DFT results

r2SCAN+D3(BJ) gives C₆H₅ClN₂ [P-1] (remark: doubtful) a conduction-band effective mass of 6.60 m₀.
r2SCAN+D3(BJ) predicts that Sn2TeSe6 [P-31m] has an elastic stiffness c13 of 12.31 GPa, an elastic stiffness c33 of 27.94 GPa, an elastic stiffness c44 of 8.77 GPa and a Poisson's ratio from the Hill-averaged bulk and shear moduli of 0.269.
DFT-r2SCAN predicts that LaSn₂TaO₆ [Fm-3m] has a calculated E_g (direct) of 1.597 eV.
SOGGA gives Y₃CoGaS₇ [P6₃] (FM ordering) (remark: doubtful: it includes the strain energy of another functional's geometry) a formation enthalpy of -1.5 eV/atom.
DFT-PBEsol predicts that Cu2ZnGeTe4 [I-4] (+1.5% uniaxial strain along [001], other dimensions held) has a calculated band gap of 0.0 eV.
r2SCAN+rVV10 gives ordered MoOI₀.₅Cl₃.₅ [P1] (biaxially strained by +1.5% in the (100) plane, cell otherwise fixed) an average nearest-neighbor distance of 2.129 angstrom, a smallest first-neighbour distance of oxygen of 1.696 angstrom and a largest O–ligand distance in the first coordination shell of 1.697 angstrom.
DFT-PBEsol gives GeHf5N8 [F-43m] a bulk modulus B of 228 GPa.
Experimentally, CO2 (alpha-CO2 (cubic), Pa-3) has a highest zone-centre phonon of 2344 cm⁻¹ (film, 65 K, infrared transmission spectroscopy). HSE06+D3 gives dry ice (carbon dioxide) (at a pressure of 2 GPa) (remark: without LO-TO splitting) a highest optical phonon frequency at Γ of 2467 cm-1.
PET-MAD-S 1.6 (machine-learned potential) predicts that copper cadmium germanium sulfide (Cu₂CdGeS₄) [P1] has a G_Hill of 26.41 GPa, an E_Hill of 70.44 GPa, a maximum zone-centre vibrational frequency of the computational cell of 366.0 cm-1, a ΔE relative to the I-42m configuration of 19.16 meV/atom, a Poisson's ratio from the Hill-averaged bulk and shear moduli of 0.333 and a longitudinal wave velocity of the polycrystalline aggregate of 4.784 km s⁻¹.
MACE-MPA-0 (machine-learned potential) gives CaAl₂ZrO₆ [P4/mmm] a V/N of 10 Å3/atom.
DFT (LDA) gives VMnIrCo [Pmmm] an orbital magnetic moment of the most magnetic element of 0.012 Bohr magnetons, a Poisson's ratio from the Hill-averaged bulk and shear moduli of 0.271, a longitudinal wave velocity of the polycrystalline aggregate of 6.298 km s⁻¹, a v_t (polycrystal) of 3.531 km s⁻¹ and a Θ_D (elastic) of 517.8 K.
OFR2 gives NbRh₈ [I4/mmm] a formation enthalpy of -0.2 eV/atom.
As measured, MoSe2 (P63/mmc) has a formation enthalpy of -234.2 kJ/mol (powder, 298.15 K, fluorine-combustion calorimetry). DFT-PBEsol gives 1T-molybdenum diselenide a formation enthalpy of -0.5 eV/atom.
DFT-PBEsol predicts that Sc5SiTe4 [I4/m] has a lowest ω_opt(Γ) (< 0 if imaginary) of 60.64 cm-1.
Stillinger-Weber (force field) gives ordered Hg₀.₅Zn₀.₅Se [P6₃mc] an elastic stiffness c44 of 17.46 GPa, a Poisson's ratio from the Hill-averaged bulk and shear moduli of 0.331, a longitudinal wave velocity of the polycrystalline aggregate of 3.572 km s⁻¹, a v_t (polycrystal) of 1.795 km s⁻¹ and a Θ_D (elastic) of 204.3 K.
DFT-r2SCAN gives RuRhAl₄ [Cmmm] a formation enthalpy of -0.8 eV/atom.
DFT-PBEsol predicts that CaPdGa [P2₁/c] (+3% isotropic strain within the (100) plane) has a D(E) averaged from about 0.4 eV below to about 0.4 eV above E_F of 0.420 states/eV per atom, an E(ε) − E(0) of 8.595 meV/atom and an average in-plane normal stress (+ tensile, − compressive) of 2.158 GPa.
DFT-HSE06 predicts that NpCo₂Ge₂ [I4/mmm] (remark: doubtful: the cells may be in different spin or electronic states, so their differences needn't come from the stated change) has a D(E) averaged from about 0.2 eV below to about 0.2 eV above E_F of 0.342 states/eV per atom, a spin polarization near the Fermi level of 41.41 % and a largest atomic spin magnetic moment of 3.324 Bohr magnetons.
BEEF-vdW gives Zr₈Nb [I4/mmm] (remark: doubtful: it includes the strain energy of another functional's geometry) a formation enthalpy of 0.1 eV/atom.
PET-OMat-S (machine-learned potential) gives Cr₄Mg [I4/m] a V/N of 13 Å3/atom.
DFT-PBEsol gives Co₂In₃ [P-3m1] a unit-cell parameter a of 4.331 angstrom, a c of 5.265 angstrom, a ρ of 8.974 g/cm^3 and an average nearest-neighbor distance of 2.591 angstrom.
DD-RSH-CAM predicts that Ga₂Al₄P₅As [P3m1] has a calculated E_g (direct) of 2.648 eV and an optical transition energy (median) of 5.615 eV.
MACE-MPA-0 (machine-learned potential) gives MgHg5Se6 [R3] a G_Hill of 12.86 GPa, an E_Hill of 34.79 GPa, an elastic stiffness c11 of 57.00 GPa, an elastic stiffness c12 of 34.41 GPa, an elastic stiffness c13 of 26.16 GPa and an elastic stiffness c33 of 67.36 GPa.
DFT-HSE06 predicts that Hf3Zr3PdSb2 [P-62m] has a calculated band gap of 0.0 eV.
MACE-MPA-0 (machine-learned potential) gives Ba₂AlSbO₆ [Fm-3m] a bulk modulus B of 144 GPa.
DFT-HSE06 predicts that AgCa₂GaTe₄ [I-42m] has a calculated E_g (direct) of 2.183 eV.
DFT-PBEsol gives Sc₄InC₂Pb [P-6m2] a formation enthalpy of -0.6 eV/atom.
DFT-PBE gives DyCr2Fe10 [Immm] a V/N of 13 Å3/atom.
DFT-PBEsol predicts that WCrSe₆ [P4/nmm] has a V/N of 31 Å3/atom.
DFT-PBEsol gives ordered ScP₀.₂₅As₀.₂₅Sb₀.₅ [P2/m] a D(E) averaged from about 0.2 eV below to about 0.2 eV above E_F of 0.218 states/eV per atom.
r2SCAN+D3(BJ) gives C₂CuN₂Se₂ [C2/m] a magnetic moment of 0.1 μB per atom.
AM05 gives MgCu2-type ScNi₂ a lowest ω_opt(Γ) (< 0 if imaginary) of 128.9 cm-1.